Computed values

crystal & symmetry & functional & remark & calculated band gap [eV] & observed \\
\hline
Ba23 Cu1 O30 Sr6 & P1 & PBE0 & - & 3.4 & - \\
(CH4)(S8)2 & P-4 & HSE & - & 3.3 & - \\
As2 Cu1 K4 Li1 & C2/m & HSE & - & 1.6 & - \\
quicklime (CaO) & P6$_3$/mmc & HSEsol & - & 4.5 & CaO (Fm-3m): band gap 6.9 eV (direct, from optical data) \\
C1 N2 O2 Pr2 & P-3m1 & HSE & 4f levels left out & 4.9 & - \\
Cs4 Mg1 O8 Po1 Rb2 V2 & P-3m1 & an optimally tuned hybrid with spin-orbit coupling & - & 3.3 & - \\
As1 In7 P6 & R3 & HSE06 with spin-orbit coupling & - & 1.2 & - \\
Rb$_3$Mg$_3$CH$_3$Br$_8$ & Ama2 & HSE & - & 4.6 & - \\
Li1 O3 Ru1 & R-3 & HSE & - & 2.5 & - \\
Au1 Hf23 O48 & Imm2 & HSE & - & 2.6 & - \\
Mg1 O6 V3 & P1 & r2SCAN+U+rVV10 & - & 0.8 & - \\
F6 Sn1 Sr1 & R-3 & HSE & - & 7.3 & - \\
CaBe5 & P6/mmm & GGA-PBEsol & - & 0.0 & - \\
Li5AlO4 & Pbca & r²SCAN & - & 5.6 & - \\
Al9 Ba1 Ru2 & P6/mmm & r²SCAN & - & 0.0 & - \\
B1 F7 N2 O1 S2 & P2$_1$/m & HSE & - & 7.5 & - \\
Eu2 Li1 S4 Y1 & Pnma & r²SCAN & - & 0.0 & - \\
O6 Sn2 Zr1 & P4$_2$/mnm & HSE & - & 4.3 & - \\
Mg5 O15 Ta4 & P1 & HSE & - & 5.5 & - \\
Cs1 Ga1 Ge1 O6 Ti1 & C2 & HSE & - & 5.7 & - \\
As5 Ba2 K1 Mg2 Mn3 & P4/nmm & HSE & - & 1.1 & - \\
As1 Bi1 Ca2 O6 & Cmc2$_1$ & HSE & - & 4.5 & - \\
silicon carbide (SiC) & Pnma & DD-r2SCANH & - & 3.6 & SiC (hexagonal, P63mc): band gap 2.86 eV (single crystal) \\
La31 O32 S16 Se8 Sn1 & Cm & HSE & - & 2.4 & - \\
As8 Bi23 Mo1 Te24 & Cm & r2SCAN+rVV10 & - & 0.2 & - \\
Ga2 Ge1 Li2 O8 Ti1 & P222$_1$ & HSE & - & 4.8 & - \\
Ca2 O6 Pb1 Zr1 & P-1 & r²SCAN & - & 2.6 & - \\
Na8 S31 Ti8 & P1 & DD-RSH-CAM & - & 2.5 & - \\
O12 Pt2 Ru3 Zn1 & Cmmm & r²SCAN & - & 0.0 & - \\
Ta3Be2Si & Fd-3m & r²SCAN & - & 0.0 & - \\
antiferroelectric orthorhombic lead hafnate & - & HSE & - & 3.8 & band gap 3.4 eV (perovskite, optical measurement) \\
Al3 Cu1 Nd4 O12 & P-1 & HSE & 4f levels left out & 2.8 & - \\